rhodium triphosphide (#204) was studied in DFT-PBE, where its bulk modulus B equals 151 GPa.

barium copper phosphide (BaCu₂P₄) (#139) was studied in DFT (r2SCAN), where its E_f equals -0.54 eV per atom.

Within r²SCAN+U, copper iron fluoride (Cu₂Fe₃F₁₀) (#12) is found to have an E_f of -2.23 eV per atom.

Within an independent-particle absorption spectrum (r²SCAN, shifted to HSE06's gap), β-cadmium(II) oxalate (gap: HSE06, wavelength: 589, thickness: 500) is found to have a calculated blueshift of the optical absorption onset from the electronic band gap of 0.09 eV, a polarization anisotropy of the absorption onset of 0.24 eV, an α at λ = 589 nm of 0.00 per μm, a theoretical maximum solar cell efficiency for a film 500 nm thick of 0.0 %, a n at 589 nm of 1.74 and an optical birefringence at 589 nm of 0.311.

Within DFT (r2SCAN), BaVO3 (P63/mmc) is found to have a net magnetization of 0.20 μ_B/atom.

Within G₀W₀@HSE06, dirubidium peroxide (#136) (start: HSE06) is found to have a min. Eg^dir (G0W0, HSE06 start) of 4.14 eV and an Eg^dir − Eg (HSE06+G0W0) of 0.00 eV.

Within r²SCAN+rVV10, Rb₃AsSe₄ (#62) is found to have a shear modulus G of 9 GPa and a Young's modulus of 23 GPa.

Within DFT (r2SCAN), yttrium iron carbide (Y₄Fe₃C₃) (#223) is found to have a net magnetization of 0.00 μ_B/atom.

Within DFT-PBE, barium thulium oxide (BaTm₂O₄) (#227) is found to have an E_f of -3.33 eV per atom.

Within DFT (r2SCAN), TiB₄CO₆ (#216) is found to have a mass per unit volume of 3.37 g/cm³ and a cohesive energy of the solid of 6.80 eV per atom.

Within DFT (r2SCAN), LaGaAl intermetallic (#109) is found to have a net magnetization of 0.00 μ_B/atom.

When UGeSe (I4/mmm) is measured, the volume is 21.87 Å³/atom (diffraction). Within DFT (r2SCAN), UGeSe (#129) is found to have a cell volume per atom of 22.9 Å³/atom.

aluminum fluoride oxide (#147) (non-spin-polarized) was studied in r²SCAN+rVV10, where its shear modulus G equals 43 GPa and its Young's modulus equals 109 GPa.

Within hybrid DFT (HSE06), cubic caesium tin bromide (#221) is found to have a calculated minimum direct band gap of 0.86 eV and a bandgap calculated with spin–orbit coupling (SOC) of 0.48 eV.

RaVHO₂ (#123) was studied in r²SCAN+U+rVV10, where its cell volume per atom equals 13.1 Å³/atom.

Within hybrid DFT (HSE06), Li2MgO2 (P-3m1) is found to have a calculated minimum direct band gap of 6.82 eV.